rhombohedral Ag<sub>2</sub>Cr<sub>3</sub>NbS<sub>8</sub> [#166] (parallel (FM) spin order) was studied in r2SCAN, where its max. atomic spin moment m<sub>s</sub> equals 2.844 μ_B.
Within PBEsol, Cu3TeF8 [C222] (on the lattice of Ag3TeF8) is found to have a max. atomic spin moment m<sub>s</sub> of 0.369 μ_B.
Within HSE06+D3(BJ), monoclinic VCdBr<sub>4</sub> [#12] (spin spiral with a rotation angle of 120°) is found to have a max. atomic spin moment m<sub>s</sub> of 2.672 μ_B and an E − E(FM start) of 0.904 meV per V atom.
monoclinic MgMnO<sub>2</sub> [#11] was studied in mBJ, where its max. atomic spin moment m<sub>s</sub> equals 4.467 μ_B.
cubic Cr<sub>2</sub>AuSe<sub>4</sub> [#227] (parallel (FM) spin order) was studied in r2SCAN, where its max. atomic spin moment m<sub>s</sub> equals 2.897 μ_B.
Within PBE+U, orthorhombic LiYCr<sub>2</sub>O<sub>6</sub> [#31] is found to have a max. atomic spin moment m<sub>s</sub> of 2.190 μ_B.
monoclinic NbVS<sub>4</sub> [#12] was studied in HSEsol, where its max. atomic spin moment m<sub>s</sub> equals 1.457 μ_B.
Within sX-LDA, NaAg3VTe4 [P-43m] is found to have a max. atomic spin moment m<sub>s</sub> of 2.298 μ_B.
alpha-MnO<sub>2</sub> was studied in optPBE-vdW (remark: not the ground state), where its max. atomic spin moment m<sub>s</sub> equals 2.755 μ_B. In the lab, MnO2 (rutile, P42/mnm) shows an ordered moment of 2.34 μB (for Mn, neutron scattering).
MoWAl6 [C2/m] was studied in PBEsol, where its max. atomic spin moment m<sub>s</sub> equals 0.362 μ_B and its spin polarization near E<sub>F</sub> equals -0.02 %.
trigonal Mn<sub>2</sub>GeBr<sub>6</sub> [#162] (P-31m-ordered, unlike-pair fraction 33%) was studied in revM06, where its max. atomic spin moment m<sub>s</sub> equals 4.618 μ_B.
orthorhombic Eu<sub>3</sub>Ir<sub>4</sub>Zn<sub>7</sub> [#71] was studied in PBE+U, where its max. atomic spin moment m<sub>s</sub> equals 6.710 μ_B.
Within HSE06, Cr3Zn3O8 [R-3m] (spins up-up-down) is found to have a max. atomic spin moment m<sub>s</sub> of 2.826 μ_B.
Within HSE06, tetragonal Ag<sub>2</sub>MnSiSe<sub>4</sub> [#82] is found to have a max. atomic spin moment m<sub>s</sub> of 4.463 μ_B.
Within TASK, orthorhombic Cd<sub>3</sub>MnS<sub>3</sub>Se [#38] (ε<sub>biax</sub> = +2% in the (001) plane, all other strains zero) is found to have a max. atomic spin moment m<sub>s</sub> of 4.471 μ_B.
Within r2SCAN, rhombohedral CsReF<sub>6</sub> [#148] is found to have a max. atomic spin moment m<sub>s</sub> of 1.682 μ_B.